Calculated properties

## MnCoSb2As2 [Pm], external pressure of 16 GPa
DFT-PBE results
lattice parameter a: 5.432 angstrom
b-axis length: 2.943 angstrom
length of lattice vector c: 6.077 angstrom
D_calc: 8.670 g cm⁻³
mean nearest-neighbor separation: 2.374 angstrom
min. Mn–1NN distance: 2.320 angstrom

## nickel diarsenide (NiAs2) [C2/c]
DFT (LDA) results
remark: doubtful: the gap is so narrow that the bands may be inverted
conduction-band effective mass: 0.61 m_e

## orthorhombic silicon diphosphide [Pbam], +4.5% shear, axes [010] and [001]
PBE+D3(BJ) results
directionally averaged hole effective mass (harmonic mean): 0.393 m_e
strain energy per atom: 2.101 meV per atom
shearing stress (τ): 0.722 GPa

## CoZnO2 [P3m1], P3m1 site ordering, fraction of unlike pairs = 17%
DFT-PBEsol results
maximum local spin moment: 2.440 μB

## YAl3O6 [C2/m]
revPBE results
calculated E_gap: 4.49 eV

## wurtzite indium mononitride
DFT (LDA) results
remark: without LO-TO splitting
highest phonon wavenumber at q = 0 (without LO–TO splitting): 582 cm⁻¹
observed: InN (F-43m): highest zone-centre phonon 457 cm⁻¹ (film, Raman scattering)

## YNiSn2O7 [Cmme]
PBE+U results
net magnetic moment μ: 0.09 μB/atom

## Mg2SSe [P3m1]
DFT-PBE results
E_f: -1.34 eV/atom

## Al3TeSeS, 2D sheet
rSCAN results
electron affinity (EA): 3.81 eV

## Mn3Co2Ni [P4/mmm], +0.8% biaxial strain parallel to (001)
DFT-PBE results
lattice parameter a: 2.906 angstrom
length of lattice vector c: 8.552 angstrom
D_calc: 7.847 g cm⁻³
mean nearest-neighbor separation: 2.495 angstrom
min. Ni–1NN distance: 2.523 angstrom
largest Ni–ligand distance in the first coordination shell: 2.523 angstrom

## cubic perovskite caesium lead bromide, -1% biaxial strain parallel to (111)
SCAN results
strain energy per atom: 0.596 meV per atom
average in-plane stress (tensile positive): -0.208 GPa

## Zr3N2O3 [Cmc21], -1.5% biaxial strain in the (001) plane
DFT-PBE results
calculated minimum vertical band gap: 2.895 eV

## WMoPtSi3 [Amm2]
PBEsol+SOC results
calculated E_gap: 0.00 eV

## Si5C3 [Cm], +2.25% shear, axes [001] and [010]
PET-MAD-S 1.6 (machine-learned potential) results
strain energy per atom: 2.467 meV per atom
shearing stress (τ): 2.944 GPa

## GeSiO4 [C2]
DFT-PBE results
remark: doubtful
directionally averaged hole effective mass (harmonic mean): 3.485 m_e

## Cd3Zn3C2Se2 [Cmm2]
PET-MAD-S 1.6 (machine-learned potential) results
wavenumber of the lowest-lying optical phonon at the Brillouin zone centre (negative if imaginary): -30.25 cm⁻¹

## In3PSb2 [I-4m2], +1.5% biaxial strain in the (001) plane, other dimensions held
PBE+D3(BJ) results
remark: without LO-TO splitting
highest phonon wavenumber at q = 0 (without LO–TO splitting): 261 cm⁻¹

## RuNbN2 [P3m1]
AM05 results
average DOS within approximately ±0.2 eV of the Fermi level: 0.416 states/eV per atom

## Pt3RhAl4 [R3]
vdW-DF2 results
cell volume per atom: 15.9 Å^3/atom

## Cs2Sn2Cl3Br3 [Pmm2], +1.2% biaxial strain parallel to (001)
MS2 results
directionally averaged hole effective mass (harmonic mean): 0.145 m_e

## ScBN2 [P4/mmm]
MACE-MPA-0 (machine-learned potential) results
bulk modulus: 224 GPa

## L12 Fe3Pt [Pm-3m]
DFT-PBE results
cell volume per atom: 13.0 Å^3/atom
observed: volume 14.49 Å³/atom (diffraction)

## AgBP2S6, sheet, -1.5% biaxial strain in its plane
PBEsol+D3 results
remark: doubtful: it relaxed to a cell whose proportions differ from the given one's by over 8%
ionisation energy: 5.30 eV

## MgCu2-type CaAl2
DFT (LDA) results
average DOS within approximately ±0.2 eV of the Fermi level: 0.448 states/eV per atom
G_VRH: 46.20 GPa
VRH-averaged elastic modulus E: 110.2 GPa
single-crystal elastic constant C11: 120.2 GPa
single-crystal elastic constant C12: 29.34 GPa
single-crystal elastic constant C44: 46.73 GPa
observed: Young's modulus 85.5 GPa (nanoindentation), C11 97 GPa